Simulation summary

Calculations on a magnesium-on-copper antisite defect in MgCuP [Pnma] with DFT-HSE06 (remark: further charges may be stable) yield a trap level E_t − E_v (1+/0) of 0.49 eV and a trap depth E_c − E_t (1+/0) of 0.00 eV.
With DFT-HSE06, we obtain for a (110) slab of GaAlSb2 [I-42d] (terminated by GaAlSb2 over GaAlSb2, from the bulk band edges) an electron affinity χ of 3.57 eV.
With r²SCAN+rVV10, we obtain for a (130) slab of K2MnS2 [Ibam] (terminated by K over a half layer of S and KS, from the bulk band edges) a VBM depth below vacuum of 2.87 eV.
With r²SCAN+rVV10 with HSE06 band edges, we obtain for a germanium monovacancy in antiperovskite Sr3GeO [Pnma] (remark: further charges may be stable) a trap level E_t − E_v (2+/1+) of 0.71 eV, a trap depth E_c − E_t (2+/1+) of 0.02 eV, a trap level E_t − E_v (1+/0) of 0.73 eV and a trap depth E_c − E_t (1+/0) of 0.01 eV.
With r²SCAN+rVV10 with HSE06 band edges, we obtain for a substitutional lithium impurity at the magnesium site in Y2MgSe4 [Fd-3m] (in the growth that favours it most) (remark: further charges may be stable) a formation energy ΔE_f with the Fermi level at the center of the bandgap of 0.40 eV.
With DFT-r2SCAN, we obtain for a dilute B solute on N's site in zeta-Mn2N [Pbcn] a solution energy at the solubility limit of 1.58 eV, a solute misfit volume of 0.4 Å³ per solute atom and a μ_solute of 0.1 Bohr magnetons.
With r²SCAN+rVV10 with HSE06 band edges, we obtain for Te on Cd's site in Cd2ZnTe3 [Cc] (site 4a at 0.0 0.25 0.5, in the growth that favours it most) a formation energy at the VBM for charge state +2 of 1.04 eV, a formation energy at the VBM for charge state +1 of 1.17 eV, a formation energy at the VBM for charge state 0 of 1.67 eV, a formation energy at the VBM for charge state -1 of 3.06 eV and a formation energy at the VBM for charge state -2 of 4.48 eV.
Calculations on hole self-trapping in LaPdSbO6 [P312] with DFT-r2SCAN yield a self-trapping energy E_ST of 0.40 eV, a level energy relative to the VBM (E − E_VBM) of 1.02 eV, an energy cost of the lattice distortion of 0.62 eV and a hopping barrier of 0.04 eV.
Calculations on a (010) slab of Ca4RhAg [C2/c] (terminated by 2 Ca over Ag) with DFT-r2SCAN yield an outward relaxation of surface Ca atoms relative to the slab center of -0.06 angstrom.
Calculations on tennantite (Cu12As4S13) with DFT-r2SCAN yield an average volume per atom of 18.0 A^3/atom. Measurements on it find a volume of 18.24 Å³/atom (diffraction).
Calculations on a (001) slab of Mg7NiO8 [P4/mmm] (terminated by Mg2O2 over MgNiO2, from the bulk band edges) with r²SCAN+U yield an electron affinity χ of 0.98 eV.
Calculations on a (111) slab of cubic nickel diphosphide (terminated by 3 P over P) with DFT-r2SCAN yield a surface energy of 1.43 J/m^2.
Calculations on a mercury monovacancy in HgP2 [P43212] with r²SCAN with HSE06 band edges (remark: further charges may be stable) yield a trap level E_t − E_v (0/1-) of 0.03 eV, a trap depth E_c − E_t (0/1-) of 1.78 eV, a trap level E_t − E_v (1-/2-) of 0.19 eV and a trap depth E_c − E_t (1-/2-) of 1.62 eV.
With DFT-r2SCAN, we obtain for a (10-11) slab of NiAs-type IrSn (terminated by Ir over Sn) an electron work function of 4.68 eV.
Calculations on a substitutional manganese impurity at the yttrium site in yttrium orthoaluminate perovskite (in the growth that favours it most) with r²SCAN with HSE06 band edges yield a formation energy at the VBM for charge state -3 of 19.13 eV and a formation energy at the VBM for charge state -4 of 26.48 eV.
With r²SCAN on a learned potential's paths, we obtain for migration of the tungsten vacancy in α-tungsten (path: the easiest) an activation barrier for hopping of 1.93 eV.
Calculations on interstitial zirconium (Zr(i)) diffusion in tetragonal tin monoxide [P4/nmm] (+2 charge state) with DFT-r2SCAN (remark: In r2SCAN a form with the displaced host atom further from the guest, or the host further rearranged, lies up to 0.6 eV below the lowest compact form; The lowest form's or the saddle's largest moves, in the smaller cell and then in HSE06, add up to over 0.8 Å, so HSE06's value is less sure) yield a migration energy for two-dimensional diffusion in the (0 0 1) plane of 1.93 eV.
With DFT-r2SCAN, we obtain for a (001) slab of Ba2ZrF8 [Pnma] (terminated by F over 2 F) an offset of occupied surface levels above the VB edge of 0.76 eV and a mean tensile surface stress (τ_11 + τ_22)/2 of 1.1 N/m.
Calculations on As on N's site next to interstitial Ga in wurtzite GaN [P63mc] with DFT-HSE06 yield a pair binding energy (p-type limit, E_F = E_v, positive = bound) of 0.32 eV, a pair binding energy (E_F = E_v + E_g/2, positive = bound) of 0.72 eV, a pair binding energy (n-type limit, E_F = E_c, positive = bound) of 0.72 eV and a pair binding energy (neutral defects, positive = bound) of 0.72 eV.
With DFT-HSE06, we obtain for Gd on Ag's site in BaAgScSe3 [P21/m] (remark: further charges may be stable; 4f levels left out) a trap level E_t − E_v (2+/1+) of 1.30 eV, a trap depth E_c − E_t (2+/1+) of 0.11 eV, a trap level E_t − E_v (1+/0) of 1.39 eV and a trap depth E_c − E_t (1+/0) of 0.03 eV.
With DFT-r2SCAN, we obtain for the random-alloy phase of FeSi0.5Co0.5 [Pm-3m] an enthalpy of formation of -0.12 eV atom⁻¹.
Calculations on Mg on Ga's site in GaVO4 [C2/m] with DFT-HSE06 (remark: further charges may be stable) yield a trap level E_t − E_v (1+/1-) of 0.82 eV and a trap depth E_c − E_t (1+/1-) of 2.89 eV.
With r²SCAN+U, we obtain for a (100) slab of double perovskite Ba2CoMoO6 (terminated by a half layer of Ba over O, from the bulk band edges) an electron affinity χ of 1.22 eV.
With r²SCAN with HSE06 band edges, we obtain for a substitutional indium impurity at the cadmium site in Cd2SnGeP4 [I-4] (site 2a at 0 0 0) (remark: further charges may be stable) a trap level E_t − E_v (1+/0) of 1.39 eV and a trap depth E_c − E_t (1+/0) of 0.01 eV.
With r²SCAN+rVV10, we obtain for a self-trapped hole in Ag2In2TeSe3 [C2] (remark: no self-trapped carrier was found) a self-trapping energy E_ST of 0.00 eV.
With DFT-r2SCAN, we obtain for a (101) slab of ditantalum boride [I4/mcm] (terminated by Ta over B) an outward relaxation of surface Ta atoms relative to the slab center of -0.10 angstrom.
With r²SCAN+rVV10 with HSE06 band edges, we obtain for a substitutional arsenic impurity at the sulfur site in zirconium trisulfide [P21/m] (site 2e at 0.03 0.25 0.83) a trap level E_t − E_v (3+/2+) of 0.04 eV, a trap depth E_c − E_t (3+/2+) of 1.95 eV, a trap level E_t − E_v (2+/1+) of 0.49 eV, a trap depth E_c − E_t (2+/1+) of 1.49 eV, a trap level E_t − E_v (1+/0) of 1.02 eV and a trap depth E_c − E_t (1+/0) of 0.96 eV.
With r²SCAN+rVV10, we obtain for a (111) slab of rocksalt gadolinium monotelluride (terminated by Te over Gd) an electron work function of 4.97 eV.
With r²SCAN+U, we obtain for a (11-20) slab of MgZnCoF6 [P-31c] (terminated by 3 F over MgZnCo, from the bulk band edges) a VBM depth below vacuum of 7.75 eV.
Calculations on a (111) slab of CsZn2HP2O8 [Cmce] (terminated by a half layer of Cs over 2 O) with DFT-r2SCAN yield an avg. surface energy γ_s of 0.48 J/m^2, a depth of empty surface states below the conduction band minimum of 0.11 eV and a half the trace of the mean surface stress tensor (tensile positive) of 0.0 N/m.
With DFT-r2SCAN, we obtain for ZrFe4P2 [P42/mnm] a magnetization M of 1.34 μB/atom.
With DFT-r2SCAN, we obtain for a (001) slab of Mg9InBi2 [P4/mmm] (terminated by 2 Mg over MgIn and, on the other side, terminated by MgBi over 2 Mg) an avg. surface energy γ_s of 0.53 J/m^2 and a half the trace of the mean surface stress tensor (tensile positive) of 1.2 N/m.